Relaxed structures from a DFT study of Sc on Ga's site in GaP (F-43m)

They can include metastable forms and reference structures, such as a clean host or a free molecule. Learned potentials proposed many of the starting structures, and made any amorphous part.

A periodic cell (Ga26P27Sc), relaxed in r2SCAN with forces of up to 0.15 eV/Å left:
54
Lattice="-8.178 0 8.178 0 8.178 8.178 -8.178 8.178 0" pbc="T T T"
Ga -2.737 2.738 0
Ga -0.013 2.745 2.731
Ga -2.767 0.018 2.752
P -4.1 4.099 4.086
P -6.83 6.819 4.084
P -9.552 9.548 4.087
Ga -5.434 0.016 5.421
Ga -8.183 2.738 5.448
Ga -2.736 2.735 5.447
Ga -0.011 5.423 5.412
Ga -5.465 5.463 5.447
Ga -8.19 8.186 5.448
Ga -2.745 8.186 5.444
Ga -10.908 5.456 5.453
Ga -5.46 10.906 5.452
P -6.821 4.098 6.813
P -9.551 6.823 6.814
P -4.105 6.817 6.817
P -12.275 9.549 6.809
P -6.827 9.546 6.814
P -9.552 12.273 6.812
Ga -5.453 2.743 8.171
Ga -2.778 5.42 8.172
Ga -8.188 5.459 8.175
Ga -10.916 8.186 8.174
Ga -5.462 8.188 8.179
Ga -8.188 10.912 8.176
Sc -8.168 16.233 8.196
P -9.551 4.098 9.541
P -12.277 6.819 9.537
P -6.824 6.819 9.538
P -9.549 9.545 9.538
P -4.1 9.551 9.542
P -12.29 12.253 9.544
P -6.826 12.276 9.54
P -14.944 9.619 9.595
P -9.681 14.885 9.654
Ga -10.914 5.463 10.9
Ga -5.465 5.457 10.901
Ga -13.623 8.192 10.918
Ga -8.183 8.185 10.902
Ga -10.913 10.905 10.902
Ga -5.463 10.916 10.901
Ga -8.196 13.601 10.939
P -9.547 6.818 12.263
P -12.271 9.546 12.272
P -6.821 9.548 12.264
P -9.554 12.249 12.282
P -14.999 12.253 12.254
P -12.275 14.993 12.267
P -14.884 14.885 14.87
P -9.591 9.598 14.951
P -12.258 12.252 14.989
Ga -13.601 13.6 16.351

A periodic cell (Ga26P27Sc, charge +2), relaxed in r2SCAN with forces of up to 0.16 eV/Å left:
54
Lattice="-8.178 0 8.178 0 8.178 8.178 -8.178 8.178 0" pbc="T T T"
Ga -2.753 2.742 0.026
Ga -5.56 8.062 2.522
Ga -2.789 0.059 2.791
Ga -5.42 2.783 2.775
Ga -8.21 5.413 2.798
Ga -0.221 3.023 3.011
P -4.03 4.143 4.126
P -6.826 6.809 4.074
P -9.493 9.54 4.133
Ga -5.29 0.114 5.405
Ga -2.617 2.87 5.485
Ga -10.885 5.45 5.457
Ga -5.446 5.472 5.463
Ga -8.115 8.175 5.49
Ga -5.446 10.88 5.485
P -6.829 4.071 6.795
P -9.503 6.805 6.805
P -4.085 6.844 6.84
P -12.09 9.601 6.781
P -6.805 9.565 6.858
P -9.464 12.417 6.945
Sc -0.784 7.461 7.594
Ga -5.566 2.522 8.029
Ga -8.118 5.482 8.167
Ga -10.806 8.19 8.177
Ga -5.437 8.213 8.216
Ga -8.114 10.952 8.245
Ga -13.469 5.41 8.286
Ga -11.097 13.543 8.308
P -15.076 8.737 8.732
P -9.5 4.11 9.517
P -12.471 12.098 9.529
P -12.104 6.799 9.576
P -6.809 6.848 9.558
P -9.507 9.579 9.56
P -4.094 9.584 9.583
P -6.773 12.325 9.598
P -9.763 14.847 9.77
Ga -5.458 5.479 10.883
Ga -8.124 8.25 10.925
Ga -10.957 10.893 10.876
Ga -10.809 5.48 10.983
P -12.455 9.542 12.101
P -9.501 6.934 12.345
P -6.77 9.585 12.306
P -9.593 12.223 12.259
P -12.268 14.981 12.284
P -14.942 12.367 12.378
Ga -11.074 8.306 13.527
Ga -8.208 10.929 13.601
Ga -8.11 5.58 13.687
P -9.695 9.655 14.876
P -12.255 12.267 14.992
P -14.605 15.283 15.281

A periodic cell (Ga26P27Sc, charge -2), relaxed in r2SCAN with forces of up to 0.14 eV/Å left:
54
Lattice="-8.178 0 8.178 0 8.178 8.178 -8.178 8.178 0" pbc="T T T"
Ga -2.754 2.759 0.009
Ga -5.433 2.69 2.747
Ga -8.172 10.945 2.774
P -4.083 4.091 4.095
P -6.81 6.819 4.081
P -9.538 9.539 4.068
Ga -8.171 2.761 5.421
Ga -10.907 5.459 5.449
Ga -8.177 8.181 5.442
Ga -10.918 10.858 5.437
Ga -5.443 5.464 5.457
Ga -8.169 13.601 5.482
P -6.803 4.106 6.818
P -9.538 6.827 6.817
P -4.068 6.816 6.829
P -12.287 9.54 6.818
P -6.804 9.542 6.815
P -9.55 12.235 6.804
Sc -8.15 0.141 8.204
Ga -8.174 5.458 8.182
Ga -10.913 8.18 8.179
Ga -5.433 8.182 8.188
Ga -13.583 10.944 8.184
Ga -8.173 10.901 8.182
Ga -10.875 13.599 8.187
Ga -5.464 13.604 8.18
P -12.275 6.819 9.545
P -9.53 14.923 9.535
P -9.538 4.107 9.554
P -6.806 6.826 9.551
P -9.539 9.543 9.551
P -4.062 9.54 9.556
P -6.798 12.243 9.559
P -12.25 12.302 9.554
P -14.86 9.714 9.678
Ga -10.899 5.465 10.913
Ga -13.602 8.2 10.931
Ga -8.168 8.182 10.924
Ga -10.897 10.919 10.915
Ga -13.614 13.64 10.92
Ga -8.176 13.607 10.89
Ga -10.868 16.284 10.878
P -9.526 6.815 12.289
P -6.801 9.539 12.296
P -12.249 9.553 12.285
P -14.98 12.303 12.286
P -9.536 12.303 12.268
P -12.259 15.026 12.274
Ga -10.899 8.193 13.635
Ga -13.618 10.92 13.637
Ga -13.654 16.283 13.666
P -9.637 9.7 14.894
P -12.262 12.3 15
P -14.994 14.921 15.007

A periodic cell (Ga26P27Sc, charge -2, atomic moments summing to 0.8 μB), relaxed in r2SCAN with forces of up to 0.11 eV/Å left:
54
Lattice="-8.178 0 8.178 0 8.178 8.178 -8.178 8.178 0" pbc="T T T"
Ga -5.461 8.189 2.739
Ga -8.172 10.914 2.745
P -4.091 4.094 4.091
P -6.815 6.811 4.089
P -9.545 9.542 4.09
Ga -8.183 2.745 5.443
Ga -8.175 8.178 5.446
Ga -8.177 13.599 5.44
Ga -5.454 5.456 5.464
Ga -2.74 8.182 5.451
Ga -10.908 10.899 5.455
P -6.807 4.086 6.817
P -9.543 6.818 6.818
P -4.074 6.805 6.826
P -12.278 9.549 6.815
P -6.811 9.538 6.818
P -9.545 12.265 6.814
Ga -8.177 5.447 8.18
Ga -10.915 8.18 8.181
Ga -5.438 8.176 8.179
Ga -13.619 10.919 8.209
Ga -8.177 10.909 8.18
Ga -10.881 13.626 8.216
Ga -5.463 13.618 8.169
P -9.545 4.088 9.545
P -12.282 6.816 9.539
P -6.81 6.819 9.541
P -9.544 9.546 9.543
P -4.076 9.54 9.547
P -12.261 12.271 9.543
P -6.814 12.268 9.545
P -14.926 9.628 9.628
P -9.55 14.939 9.595
Ga -10.907 5.46 10.9
Ga -8.179 8.18 10.913
Ga -10.908 10.908 10.917
Ga -5.45 10.898 10.903
Ga -13.623 13.626 10.905
Ga -8.193 13.608 10.92
Ga -10.888 16.327 10.899
P -9.545 6.811 12.274
P -12.266 9.534 12.264
P -6.811 9.551 12.271
P -14.989 12.271 12.259
P -9.547 12.263 12.279
P -12.256 15.007 12.26
Ga -13.626 10.902 13.624
Ga -10.907 13.623 13.629
Ga -13.618 16.337 13.617
P -9.644 9.652 14.892
P -14.928 14.902 14.898
P -12.273 12.277 14.992
Sc -8.169 8.204 16.311
Ga -10.928 10.921 16.343

A periodic cell (Ga26P27Sc, charge -1, atomic moments summing to 0.5 μB), relaxed in r2SCAN with forces of up to 0.12 eV/Å left:
54
Lattice="-8.178 0 8.178 0 8.178 8.178 -8.178 8.178 0" pbc="T T T"
Sc -8.171 8.187 0.015
Ga -0.011 2.748 2.749
Ga -2.736 5.457 2.722
P -4.098 4.089 4.088
P -6.83 6.812 4.079
P -9.559 9.537 4.074
Ga -2.739 2.712 5.444
Ga -5.464 5.458 5.448
Ga -8.191 8.181 5.44
Ga -8.185 13.607 5.446
Ga -5.458 10.909 5.45
P -6.821 4.091 6.81
P -9.55 6.816 6.811
P -4.094 6.811 6.814
P -12.286 9.54 6.805
P -6.824 9.538 6.812
P -9.556 12.26 6.81
Ga -5.442 2.741 8.177
Ga -8.185 5.452 8.176
Ga -10.92 8.18 8.17
Ga -5.453 8.178 8.179
Ga -8.187 10.906 8.175
Ga -2.75 10.915 8.175
Ga -10.927 13.603 8.182
Ga -5.45 13.602 8.164
P -9.551 4.093 9.542
P -12.28 6.812 9.534
P -6.822 6.816 9.544
P -9.55 9.538 9.54
P -4.093 9.542 9.546
P -12.281 12.266 9.541
P -6.822 12.263 9.541
P -14.911 9.657 9.639
P -9.616 14.902 9.591
Ga -5.457 5.451 10.906
Ga -13.621 8.189 10.918
Ga -8.185 8.179 10.912
Ga -10.912 10.908 10.905
Ga -5.461 10.895 10.904
Ga -8.2 13.606 10.905
Ga -10.922 16.321 10.901
P -9.55 6.811 12.272
P -12.273 9.544 12.269
P -6.818 9.54 12.275
P -15.002 12.273 12.267
P -9.549 12.271 12.272
P -12.277 15.003 12.268
Ga -10.924 8.191 13.619
Ga -8.19 10.917 13.611
Ga -10.915 13.63 13.625
Ga -13.64 16.322 13.627
P -9.628 9.64 14.912
P -14.945 14.9 14.935
P -12.263 12.266 14.991

A periodic cell (Ga63P64Sc), relaxed in r2SCAN:
128
Lattice="-10.904 0 10.904 0 10.904 10.904 -10.904 10.904 0" pbc="T T T"
Ga -2.745 2.742 0.001
Ga -5.447 5.443 0.006
Ga -5.453 2.724 2.727
Ga -8.177 5.448 2.727
Ga -2.726 5.449 2.727
Ga -5.451 8.175 2.727
Ga -10.904 13.649 2.749
Ga -2.758 -0.001 2.759
Ga -8.154 10.904 2.751
P -4.089 4.085 4.091
P -6.814 6.811 4.09
P -9.541 9.537 4.092
P -12.268 12.263 4.093
Ga -0.005 5.444 5.449
Ga -5.452 0.001 5.453
Ga -8.177 2.723 5.452
Ga -10.898 5.443 5.458
Ga -5.451 5.45 5.453
Ga -8.178 8.175 5.453
Ga -2.726 8.175 5.452
Ga -10.905 10.9 5.455
Ga -5.451 10.896 5.454
Ga -13.63 13.627 5.454
Ga -8.177 13.626 5.454
P -6.814 4.085 6.816
P -9.54 6.812 6.818
P -4.088 6.812 6.816
P -12.268 9.536 6.816
P -6.817 9.536 6.817
P -14.991 12.264 6.817
P -9.541 12.262 6.815
P -12.267 14.987 6.817
Ga -19.05 10.902 8.147
Ga -10.903 19.045 8.145
Ga -8.178 5.449 8.178
Ga -16.353 8.172 8.179
Ga -10.905 8.175 8.179
Ga -5.453 8.175 8.178
Ga -13.629 10.901 8.179
Ga -8.178 10.902 8.18
Ga -2.746 10.903 8.159
Ga -16.355 13.628 8.178
Ga -10.902 13.626 8.179
Ga -5.452 13.626 8.179
Ga -8.177 16.349 8.178
Ga -13.631 16.351 8.178
P -9.54 4.088 9.542
P -12.267 6.811 9.541
P -6.817 6.812 9.54
P -14.992 9.536 9.541
P -9.541 9.537 9.542
P -4.091 9.536 9.542
P -17.715 12.263 9.541
P -12.267 12.264 9.542
P -6.814 12.263 9.543
P -14.991 14.987 9.541
P -9.541 14.989 9.542
P -12.268 17.712 9.541
Ga -5.456 5.444 10.9
Ga -10.903 5.451 10.905
Ga -13.629 8.175 10.904
Ga -8.178 8.175 10.905
Ga -16.354 10.9 10.903
Ga -10.904 10.901 10.905
Ga -5.453 10.899 10.906
Ga -19.06 13.649 10.904
Ga -13.63 13.626 10.905
Ga -8.178 13.626 10.904
Ga -10.904 16.352 10.904
Ga -13.664 19.045 10.905
Ga -8.143 19.045 10.904
Sc -10.897 21.753 10.912
P -12.266 4.088 12.268
P -14.99 6.812 12.269
P -9.54 6.812 12.269
P -17.716 9.537 12.268
P -12.266 9.537 12.268
P -6.815 9.536 12.269
P -20.369 12.343 12.343
P -14.993 12.262 12.268
P -9.541 12.264 12.268
P -4.092 12.263 12.269
P -17.708 14.998 12.27
P -12.267 14.989 12.267
P -6.816 14.987 12.269
P -15.011 17.694 12.271
P -9.54 17.712 12.269
P -12.369 20.343 12.367
Ga -10.904 8.175 13.63
Ga -13.629 10.902 13.63
Ga -8.178 10.901 13.63
Ga -16.354 13.626 13.632
Ga -10.905 13.626 13.63
Ga -13.63 16.348 13.632
Ga -19.081 16.354 13.631
Ga -16.359 19.076 13.631
Ga -10.906 19.045 13.665
P -12.268 6.812 14.992
P -14.991 9.536 14.992
P -9.54 9.536 14.994
P -17.705 12.264 15.008
P -12.266 12.262 14.994
P -6.816 12.264 14.993
P -20.443 14.999 15.004
P -14.993 14.987 14.996
P -9.539 14.987 14.992
P -17.718 17.713 14.994
P -12.269 17.694 15.013
P -15.009 20.437 15.01
Ga -10.903 10.899 16.356
Ga -13.63 13.626 16.357
Ga -16.356 16.352 16.357
Ga -19.082 19.077 16.354
Ga -13.63 19.076 16.36
P -12.266 9.536 17.718
P -15.004 12.263 17.709
P -9.539 12.263 17.717
P -17.717 14.987 17.719
P -12.267 14.997 17.711
P -20.442 17.695 17.702
P -14.992 17.712 17.72
P -17.703 20.437 17.704
Ga -10.904 13.646 19.064
Ga -13.63 16.353 19.083
P -20.344 20.344 20.346
P -12.336 12.336 20.378
P -15.001 14.997 20.445
P -17.699 17.694 20.444

A periodic cell (Ga63P64Sc, charge -1, atomic moments summing to 0.4 μB), relaxed in r2SCAN:
128
Lattice="-10.904 0 10.904 0 10.904 10.904 -10.904 10.904 0" pbc="T T T"
Ga -2.726 5.449 2.725
Ga -5.454 8.178 2.723
Ga -10.906 13.649 2.754
P -4.09 4.088 4.089
P -6.817 6.813 4.087
P -9.545 9.538 4.086
P -12.272 12.261 4.086
Ga -8.182 8.178 5.449
Ga -10.906 10.902 5.448
Ga -13.629 13.622 5.448
Ga -5.453 5.451 5.451
Ga -2.724 8.178 5.455
Ga -5.452 10.898 5.453
Ga -8.178 13.628 5.452
Ga -10.907 16.355 5.456
P -6.816 4.088 6.814
P -9.541 6.814 6.815
P -4.088 6.812 6.816
P -12.268 9.539 6.814
P -6.819 9.537 6.817
P -14.995 12.267 6.814
P -9.543 12.265 6.815
P -12.269 14.988 6.815
Ga -5.456 2.72 8.178
Ga -8.179 5.449 8.179
Ga -10.906 8.176 8.177
Ga -5.451 8.178 8.18
Ga -13.633 10.901 8.175
Ga -8.18 10.903 8.178
Ga -2.75 10.906 8.156
Ga -10.904 13.629 8.178
Ga -5.454 13.628 8.178
Ga -13.626 16.353 8.182
Ga -8.178 16.356 8.177
Ga -10.896 19.061 8.169
P -9.541 4.087 9.54
P -12.267 6.812 9.541
P -6.816 6.814 9.539
P -14.993 9.539 9.54
P -9.543 9.539 9.541
P -4.09 9.536 9.544
P -17.719 12.263 9.536
P -12.269 12.265 9.539
P -6.816 12.265 9.542
P -14.994 14.989 9.539
P -9.541 14.992 9.541
P -12.266 17.717 9.543
Sc -10.9 0.036 10.907
Ga -10.905 5.448 10.904
Ga -5.452 5.45 10.902
Ga -13.631 8.175 10.903
Ga -8.179 8.175 10.904
Ga -16.358 10.902 10.902
Ga -10.905 10.903 10.903
Ga -5.452 10.902 10.906
Ga -19.055 13.647 10.905
Ga -13.63 13.629 10.903
Ga -8.179 13.629 10.904
Ga -2.753 13.645 10.902
Ga -10.905 16.354 10.904
Ga -5.454 16.354 10.904
Ga -13.645 19.056 10.916
P -12.269 4.088 12.267
P -14.993 6.814 12.268
P -9.542 6.812 12.267
P -17.72 9.537 12.263
P -12.267 9.539 12.266
P -6.816 9.538 12.267
P -14.992 12.265 12.266
P -9.541 12.264 12.268
P -4.09 12.263 12.272
P -17.703 15.004 12.265
P -12.268 14.992 12.267
P -6.816 14.99 12.268
P -15.013 17.706 12.271
P -9.544 17.718 12.264
P -12.334 20.366 12.324
P -20.347 12.371 12.369
Ga -10.904 8.176 13.63
Ga -13.629 10.903 13.629
Ga -8.177 10.9 13.632
Ga -16.355 13.628 13.63
Ga -10.905 13.628 13.63
Ga -5.45 13.624 13.629
Ga -19.082 16.351 13.631
Ga -13.632 16.356 13.631
Ga -8.183 16.354 13.625
Ga -16.362 19.077 13.634
Ga -10.916 19.062 13.638
Ga -13.646 21.777 13.643
Ga -19.057 10.909 13.654
P -12.269 6.814 14.993
P -14.991 9.537 14.991
P -9.542 9.539 14.994
P -17.702 12.266 15.01
P -12.266 12.264 14.993
P -6.815 12.267 14.993
P -20.448 15.006 15.01
P -14.993 14.991 14.993
P -9.54 14.989 14.992
P -17.721 17.714 14.994
P -12.268 17.709 15.005
P -15.012 20.442 15.009
Ga -10.903 10.902 16.359
Ga -13.63 13.628 16.355
Ga -8.18 13.622 16.359
Ga -16.357 16.352 16.356
Ga -10.903 16.356 16.352
Ga -19.079 19.078 16.354
Ga -13.634 19.078 16.357
Ga -16.357 21.803 16.356
P -12.265 9.537 17.721
P -15.008 12.265 17.704
P -9.537 12.262 17.722
P -17.72 14.991 17.719
P -12.266 15.005 17.702
P -20.445 17.709 17.706
P -14.993 17.713 17.718
P -17.702 20.442 17.703
Ga -10.907 13.648 19.056
Ga -13.631 16.352 19.081
Ga -16.352 19.077 19.078
Ga -19.067 21.777 19.069
P -12.363 12.367 20.347
P -15.009 15.004 20.446
P -17.701 17.706 20.441
P -20.382 20.364 20.384
Ga -19.068 19.056 21.794

A periodic cell (Ga26P27Sc), relaxed in HSE06:
54
Lattice="-8.178 0 8.178 0 8.178 8.178 -8.178 8.178 0" pbc="T T T"
Ga -2.737 2.735 0.001
Ga -2.764 0.016 2.75
Ga -0.013 2.742 2.73
P -4.1 4.096 4.086
P -6.826 6.822 4.083
P -9.552 9.548 4.088
Ga -5.435 0.016 5.422
Ga -2.736 2.735 5.449
Ga -0.011 5.427 5.415
Ga -5.463 5.463 5.448
Ga -8.19 8.183 5.449
Ga -10.909 5.455 5.455
Ga -5.463 10.903 5.453
P -6.822 4.098 6.81
P -9.549 6.819 6.815
P -4.099 6.821 6.812
P -12.274 9.548 6.811
P -6.827 9.542 6.815
P -9.549 12.272 6.814
Ga -5.455 2.742 8.171
Ga -2.772 5.426 8.173
Ga -8.188 5.456 8.176
Ga -10.915 8.183 8.174
Ga -5.462 8.183 8.178
Ga -8.188 10.908 8.175
Sc -8.171 16.244 8.193
P -9.553 4.098 9.542
P -12.279 6.821 9.539
P -6.825 6.818 9.538
P -9.548 9.542 9.538
P -4.102 9.549 9.54
P -12.287 12.255 9.541
P -6.827 12.274 9.537
P -14.953 9.611 9.586
P -9.663 14.897 9.644
Ga -10.914 5.463 10.902
Ga -5.466 5.455 10.898
Ga -13.626 8.197 10.915
Ga -8.185 8.182 10.902
Ga -10.912 10.903 10.901
Ga -5.465 10.913 10.901
Ga -8.192 13.603 10.937
P -9.55 6.822 12.267
P -12.272 9.546 12.27
P -6.825 9.548 12.264
P -15 12.255 12.256
P -9.552 12.252 12.28
P -12.276 14.992 12.266
Ga -10.919 8.195 13.623
Ga -8.187 10.913 13.628
P -14.894 14.897 14.882
P -9.585 9.593 14.96
P -12.261 12.252 14.99
Ga -13.604 13.602 16.353

A periodic cell (Ga26P27Sc, charge -1, net moment 1 μB), relaxed in HSE06 with forces of up to 0.14 eV/Å left:
54
Lattice="-8.178 0 8.178 0 8.178 8.178 -8.178 8.178 0" pbc="T T T"
Ga -0.01 2.738 2.743
P -4.1 4.092 4.084
P -6.83 6.811 4.072
P -9.56 9.534 4.076
Ga -2.742 2.711 5.445
Ga -5.464 5.463 5.45
Ga -8.189 8.179 5.439
Ga -2.743 8.189 5.446
Ga -8.176 13.613 5.458
P -6.821 4.092 6.81
P -9.552 6.817 6.811
P -4.09 6.81 6.822
P -12.287 9.533 6.805
P -6.822 9.541 6.809
P -9.554 12.257 6.808
Sc -8.175 0.029 8.19
Ga -5.444 2.737 8.176
Ga -8.189 5.451 8.176
Ga -10.922 8.179 8.175
Ga -5.455 8.181 8.179
Ga -8.188 10.904 8.176
Ga -2.747 10.91 8.173
Ga -10.912 13.606 8.188
Ga -5.463 13.605 8.16
P -9.554 4.092 9.544
P -12.289 6.811 9.533
P -6.822 6.814 9.541
P -9.553 9.54 9.544
P -4.087 9.536 9.547
P -12.284 12.27 9.536
P -6.823 12.259 9.542
P -14.917 9.646 9.627
P -9.593 14.922 9.57
Ga -10.913 5.465 10.901
Ga -5.46 5.45 10.91
Ga -13.625 8.192 10.915
Ga -8.184 8.179 10.911
Ga -10.917 10.913 10.906
Ga -5.462 10.888 10.904
Ga -8.203 13.611 10.894
Ga -10.91 16.312 10.896
P -9.543 6.812 12.278
P -12.271 9.538 12.27
P -6.818 9.534 12.279
P -15.01 12.27 12.265
P -9.543 12.27 12.27
P -12.275 15.006 12.266
Ga -13.634 10.912 13.625
Ga -8.191 10.913 13.615
Ga -10.915 13.628 13.623
Ga -13.645 16.311 13.633
P -9.623 9.632 14.915
P -12.265 12.267 14.996
P -14.964 14.921 14.958

A periodic cell (Ga26P27Sc, charge +2), relaxed in HSE06 with forces of up to 0.12 eV/Å left:
54
Lattice="-8.178 0 8.178 0 8.178 8.178 -8.178 8.178 0" pbc="T T T"
Ga -2.755 2.737 0.023
Ga -5.573 8.053 2.519
Ga -2.791 0.057 2.785
Ga -5.424 2.776 2.773
Ga -8.207 5.413 2.793
Ga -0.24 3.033 3.021
P -4.024 4.131 4.117
P -6.82 6.798 4.083
P -9.504 9.535 4.141
Ga -5.294 0.119 5.407
Ga -10.874 5.454 5.458
Ga -5.425 5.467 5.462
Ga -8.109 8.174 5.488
Ga -5.442 10.88 5.489
Ga -10.793 11.05 5.494
P -6.826 4.079 6.786
P -9.493 6.806 6.805
P -4.074 6.849 6.843
P -12.089 9.597 6.788
P -6.804 9.564 6.857
P -9.463 12.425 6.952
Sc -0.768 7.476 7.602
Ga -5.571 2.522 8.024
Ga -8.118 5.476 8.168
Ga -10.796 8.191 8.177
Ga -5.437 8.208 8.215
Ga -8.117 10.95 8.241
Ga -13.47 5.408 8.292
Ga -11.105 13.535 8.313
P -15.068 8.731 8.718
P -9.516 4.119 9.516
P -12.482 12.086 9.533
P -12.105 6.809 9.576
P -6.814 6.847 9.556
P -9.508 9.586 9.562
P -4.098 9.584 9.579
P -6.777 12.321 9.595
P -9.757 14.851 9.756
Ga -5.452 5.485 10.879
Ga -8.124 8.254 10.923
Ga -10.96 10.89 10.883
Ga -10.809 5.491 10.993
P -12.475 9.539 12.09
P -6.776 9.587 12.308
P -9.592 12.227 12.257
P -12.266 14.98 12.289
P -9.494 6.947 12.354
P -14.934 12.367 12.373
Ga -11.083 8.311 13.52
Ga -8.209 10.93 13.603
Ga -8.117 5.568 13.68
P -9.69 9.644 14.877
P -12.25 12.276 14.989
P -14.607 15.282 15.284

A periodic cell (Ga26P27Sc, charge -2, net moment 2 μB), relaxed in HSE06 with forces of up to 0.10 eV/Å left:
54
Lattice="-8.178 0 8.178 0 8.178 8.178 -8.178 8.178 0" pbc="T T T"
Ga -5.464 8.175 2.736
P -4.091 4.096 4.09
P -6.822 6.815 4.093
P -9.543 9.541 4.086
Ga -8.183 2.74 5.443
Ga -8.175 13.614 5.447
Ga -5.458 5.465 5.466
Ga -8.175 8.181 5.453
Ga -2.728 8.164 5.457
Ga -10.902 10.899 5.459
P -6.808 4.085 6.814
P -9.546 6.814 6.816
P -4.082 6.809 6.832
P -12.279 9.546 6.814
P -6.799 9.551 6.806
P -9.534 12.273 6.822
Sc -8.171 0.041 8.135
Ga -8.176 5.445 8.18
Ga -10.909 8.183 8.18
Ga -5.447 8.181 8.182
Ga -13.628 10.91 8.206
Ga -8.172 10.902 8.183
Ga -10.886 13.629 8.21
Ga -5.469 13.625 8.168
P -9.549 4.089 9.547
P -12.281 6.819 9.529
P -6.811 6.817 9.546
P -4.071 9.537 9.549
P -12.27 12.266 9.538
P -6.819 12.28 9.544
P -14.925 9.612 9.629
P -9.552 9.554 9.553
P -9.55 14.941 9.572
Ga -10.908 5.47 10.893
Ga -8.177 8.186 10.909
Ga -16.349 10.909 10.912
Ga -10.918 10.912 10.928
Ga -5.455 10.895 10.898
Ga -13.625 13.618 10.908
Ga -8.191 13.629 10.909
Ga -10.882 16.316 10.897
P -9.537 6.813 12.266
P -12.263 9.521 12.272
P -6.808 9.545 12.277
P -15 12.267 12.256
P -9.538 12.269 12.274
P -12.257 15.006 12.261
Ga -13.614 10.914 13.614
Ga -10.909 13.613 13.628
Ga -13.623 16.325 13.625
P -9.637 9.64 14.891
P -14.946 14.914 14.921
P -12.264 12.271 15.004
Ga -10.916 10.912 16.345

A periodic cell (Ga26P27Sc), relaxed in DD-RSH-CAM:
54
Lattice="-8.178 0 8.178 0 8.178 8.178 -8.178 8.178 0" pbc="T T T"
Ga -2.735 2.733 0.002
Ga -2.764 0.017 2.75
Ga -0.014 2.74 2.729
P -4.1 4.097 4.086
P -6.826 6.823 4.083
P -9.551 9.549 4.088
Ga -5.435 0.017 5.422
Ga -2.736 2.735 5.449
Ga -0.011 5.426 5.415
Ga -5.463 5.463 5.447
Ga -8.19 8.183 5.449
Ga -10.909 5.454 5.455
Ga -5.463 10.903 5.453
P -6.822 4.099 6.81
P -9.549 6.82 6.815
P -4.099 6.822 6.812
P -12.273 9.548 6.812
P -6.827 9.542 6.815
P -9.549 12.273 6.814
Ga -5.456 2.741 8.17
Ga -2.772 5.426 8.172
Ga -8.188 5.456 8.176
Ga -10.915 8.183 8.174
Ga -5.462 8.182 8.178
Ga -8.189 10.908 8.175
Sc -8.17 16.241 8.193
P -9.553 4.099 9.542
P -12.279 6.822 9.539
P -6.825 6.819 9.538
P -9.548 9.542 9.538
P -4.103 9.55 9.54
P -12.288 12.255 9.541
P -6.828 12.275 9.537
P -14.958 9.606 9.581
P -9.661 14.899 9.642
Ga -10.914 5.463 10.902
Ga -5.466 5.455 10.898
Ga -13.627 8.197 10.914
Ga -8.186 8.182 10.903
Ga -10.911 10.903 10.901
Ga -5.465 10.914 10.9
Ga -8.191 13.603 10.937
P -9.551 6.822 12.268
P -12.272 9.547 12.27
P -6.825 9.549 12.263
P -15 12.255 12.255
P -9.553 12.252 12.281
P -12.276 14.991 12.266
Ga -10.918 8.195 13.625
Ga -8.187 10.911 13.63
P -14.897 14.899 14.884
P -9.58 9.588 14.965
P -12.26 12.251 14.99
Ga -13.603 13.602 16.353

A periodic cell (Ga26P27Sc, charge -1, net moment 1 μB), relaxed in DD-RSH-CAM with forces of up to 0.18 eV/Å left:
54
Lattice="-8.178 0 8.178 0 8.178 8.178 -8.178 8.178 0" pbc="T T T"
Ga -0.014 2.739 2.741
P -4.101 4.093 4.084
P -6.832 6.812 4.072
P -9.558 9.536 4.078
Ga -2.744 2.71 5.445
Ga -5.463 5.464 5.449
Ga -8.188 8.178 5.441
Ga -2.74 8.186 5.449
Ga -8.179 13.608 5.457
P -6.821 4.097 6.809
P -9.55 6.819 6.812
P -4.09 6.811 6.823
P -12.287 9.533 6.807
P -6.821 9.542 6.807
P -9.553 12.253 6.809
Sc -8.174 0.026 8.191
Ga -5.446 2.739 8.172
Ga -8.189 5.452 8.176
Ga -10.92 8.178 8.175
Ga -5.457 8.18 8.178
Ga -8.188 10.9 8.176
Ga -2.744 10.911 8.177
Ga -10.912 13.602 8.183
Ga -5.463 13.601 8.165
P -9.554 4.096 9.545
P -12.29 6.812 9.531
P -6.822 6.816 9.54
P -9.554 9.541 9.545
P -4.088 9.537 9.544
P -12.285 12.271 9.536
P -6.824 12.256 9.541
P -14.926 9.642 9.617
P -9.591 14.925 9.568
Ga -10.914 5.465 10.901
Ga -5.461 5.45 10.907
Ga -13.629 8.189 10.912
Ga -8.184 8.178 10.909
Ga -10.916 10.912 10.907
Ga -5.461 10.887 10.904
Ga -8.2 13.606 10.895
Ga -10.91 16.32 10.896
P -9.541 6.813 12.278
P -12.271 9.535 12.27
P -6.82 9.536 12.278
P -15.009 12.271 12.263
P -9.545 12.271 12.273
P -12.275 15.005 12.266
Ga -13.634 10.912 13.625
Ga -8.188 10.913 13.617
Ga -10.913 13.628 13.626
Ga -13.645 16.318 13.632
P -9.613 9.625 14.927
P -12.263 12.268 14.996
P -14.966 14.925 14.96
